{"compound": "Ga", "space_group": "Cmce", "system": "uniaxial [010] strain of +2%", "method": "PW91", "N(E) within ~0.2 eV of E_F [states/eV per atom]": 0.209, "Fermi-surface average of v_F [10⁵ m/s]": 7.927}
{"compound": "Sn2GeSiO8", "space_group": "Pm", "system": "(001) in-plane biaxial strain of -1.5%", "method": "GGA-PBEsol", "CBM effective mass [m0]": 0.25}
{"compound": "Bi2Te3", "system": "isolated sheet, +1% equibiaxial in-plane strain", "method": "GGA-PBE", "CBM depth below vacuum [eV]": 4.64}
{"compound": "Mg2CrMoO8", "space_group": "Amm2", "system": "uniaxial [100] strain of -2.25%", "method": "GGA-PBEsol", "calculated band gap [eV]": 2.59}
{"compound": "Ni8Ge3Si", "space_group": "Pmm2", "system": "uniaxial [010] strain of -1.5%", "method": "DFT-LDA", "N(E) within ~0.4 eV of E_F [states/eV per atom]": 0.557}
{"compound": "Sb2I2F11", "space_group": "C2", "observed": "a = 13.283, b = 8.314, c = 5.571 Å (single crystal, single-crystal X-ray diffraction, on the paper's own axes)", "method": "r2SCAN+D3(BJ)", "remark": "doubtful", "unit-cell parameter a [Å]": 13.12, "unit-cell parameter c [Å]": 4.899}
{"compound": "CsRbAgBiCl6", "space_group": "F-43m", "method": "DFT-LDA", "remark": "doubtful: it includes the strain energy of another functional's geometry", "ΔE_f [eV per atom]": -1.47}
{"compound": "Pt2Ir2GeSi3", "space_group": "Pm", "method": "MACE-MPA-0 (machine-learned potential)", "Hill-averaged shear modulus G_H [GPa]": 80.63, "modulus of elasticity (Hill average) [GPa]": 213.6}
{"compound": "Li2GeO3", "space_group": "Cmc2_1", "observed": "volume 10.66 Å³/atom (diffraction)", "method": "rigid-ion Morse (force field)", "average volume per atom [Å³ per atom]": 11.0}
{"compound": "Sc2InGaO6", "space_group": "R3", "system": "-3% axial strain along [0001] at fixed cross-section", "method": "GGA-PBEsol", "⟨d_NN⟩ [Å]": 1.999, "min. O–1NN distance [Å]": 1.944, "longest O–neighbour distance in the first coordination sphere [Å]": 2.252}
{"compound": "pyrite-type CdS2", "method": "GGA-PBEsol", "static k value": 14.3}
{"compound": "A15 V3Si", "space_group": "Pm-3n", "system": "(111) in-plane biaxial strain of +1%", "method": "GGA-PBEsol", "remark": "without LO-TO splitting", "ω_max(Γ) [cm-1]": 350}
{"compound": "SrMnCO2", "space_group": "Pmmm", "method": "r2SCAN meta-GGA", "N(E) within ~0.4 eV of E_F [states/eV per atom]": 0.152, "maximum spin magnetic moment on a single atom [Bohr magnetons]": 2.593}
{"compound": "In2GaAlO6", "space_group": "P-6m2", "system": "(0001) in-plane biaxial strain of -2.25%, no out-of-plane cell relaxation", "method": "r2SCAN meta-GGA", "remark": "doubtful", "hole eff. mass (directional harmonic avg.) [m0]": 2.117}
{"compound": "Mg3B2Se6", "space_group": "Pnnm", "method": "GGA-PBE", "average volume per atom [Å³ per atom]": 22.0}
{"compound": "HfSnSeSTe2", "system": "sheet", "method": "GGA-PBEsol", "⟨d_NN⟩ [Å]": 2.684, "vertical height h between the lowest and highest atoms [Å]": 3.738, "unit-cell parameter a [Å]": 7.508, "b-axis lattice constant [Å]": 13.54, "average distance from the Sn site to its 6 nearest neighbors [Å]": 2.769}
{"compound": "Sr2TiPbO6", "space_group": "I4/m", "method": "GGA-PBEsol", "density [g/cm³]": 6.633, "⟨d_NN⟩ [Å]": 2.099, "unit-cell parameter a [Å]": 5.659, "unit-cell parameter c [Å]": 8.227, "average distance from the Pb site to its 6 nearest neighbors [Å]": 2.152}
{"compound": "In2SeS", "space_group": "P3m1", "system": "at 4.5 GPa", "method": "PBE+D3(BJ)", "average volume per atom [Å³ per atom]": 24.8}
{"compound": "LiBa2LaTi4O12", "space_group": "I4/mmm", "method": "AM05", "remark": "doubtful: it includes the strain energy of another functional's geometry", "ΔE_f [eV per atom]": -3.18}
{"compound": "In3GaAs2Bi2", "space_group": "P-4m2", "method": "PBEsol+D3", "incompressibility [GPa]": 48}
{"compound": "PdNi6CuIn4", "space_group": "Pmm2", "method": "GGA-PBEsol", "remark": "doubtful: it includes the strain energy of another functional's geometry", "ΔE_f [eV per atom]": -0.02}
{"compound": "rhombohedral RbGeI3", "space_group": "R3m", "system": "(10-10) in-plane biaxial strain of -3%", "method": "GGA-PBEsol", "remark": "doubtful: the k-mesh, or the interpolation on it, may be too coarse", "⟨d_NN⟩ [Å]": 3.076, "min. I–1NN distance [Å]": 2.844, "longest I–neighbour distance in the first coordination sphere [Å]": 2.940}
{"compound": "TaMoN2", "space_group": "P-6", "method": "GGA-PBE", "N(E) within ~0.4 eV of E_F [states/eV per atom]": 0.472}
{"compound": "In3GaO6", "space_group": "R3", "system": "(0001) in-plane biaxial strain of -1.5%", "method": "HSE06@PBE", "calculated band gap [eV]": 3.11}
{"compound": "cubic CoSe2", "space_group": "Pa-3", "observed": "density 7.1618 g/cm³ (300 K), a = 5.85 Å (C2 (pyrite type))", "method": "GGA-PBEsol", "density [g/cm³]": 7.652, "⟨d_NN⟩ [Å]": 2.369, "unit-cell parameter a [Å]": 5.731, "average distance from the Se site to its 3 nearest neighbors [Å]": 2.369}
{"compound": "In3BN4", "space_group": "P3m1", "method": "DFT-LDA", "softest optical mode frequency at q = 0 (negative if unstable) [cm-1]": -279.4}
{"compound": "RuCoP3", "space_group": "P-4c2", "method": "GGA-PBE", "average volume per atom [Å³ per atom]": 13.6}
{"compound": "diamond-cubic Ge", "space_group": "Fd-3m", "observed": "shear modulus 54.6 GPa, Young's modulus 138 GPa, C11 129 GPa (diamond), C12 48.3 GPa (single crystal, 298 K), C44 67.1 GPa (at room temperature, by ultrasonic waves, on a single crystal)", "method": "GGA-PBEsol", "N(E) within ~0.2 eV of E_F [states/eV per atom]": 0.018, "Hill-averaged shear modulus G_H [GPa]": 48.01, "modulus of elasticity (Hill average) [GPa]": 116.3, "elastic constant C11 [GPa]": 114.4, "elastic constant C12 [GPa]": 43.71, "elastic constant C44 [GPa]": 58.91}
{"compound": "Li2TaNbO6", "space_group": "C2", "system": "uniaxial [010] strain of +1%", "method": "GGA-PBE", "unit-cell parameter a [Å]": 5.082, "b-axis lattice constant [Å]": 9.820, "unit-cell parameter c [Å]": 5.145, "density [g/cm³]": 5.039, "⟨d_NN⟩ [Å]": 1.982, "min. Li–1NN distance [Å]": 2.049}
{"compound": "SnSi2O6", "space_group": "C2", "method": "GGA-PBE", "ΔE_f [eV per atom]": -2.30}
{"compound": "Au", "space_group": "Fm-3m", "observed": "C11 192.3 GPa (single crystal, 300 K, adiabatic), C12 159 GPa (fcc)", "method": "GGA-PBEsol", "N(E) within ~0.2 eV of E_F [states/eV per atom]": 0.295, "Fermi-surface average of v_F [10⁵ m/s]": 13.10, "elastic constant C11 [GPa]": 184.0, "elastic constant C12 [GPa]": 170.3}
{"compound": "FeTeSe", "space_group": "Pmn2_1", "system": "uniaxial [010] strain of +0.75%", "method": "GGA-PBEsol", "average volume per atom [Å³ per atom]": 18.2}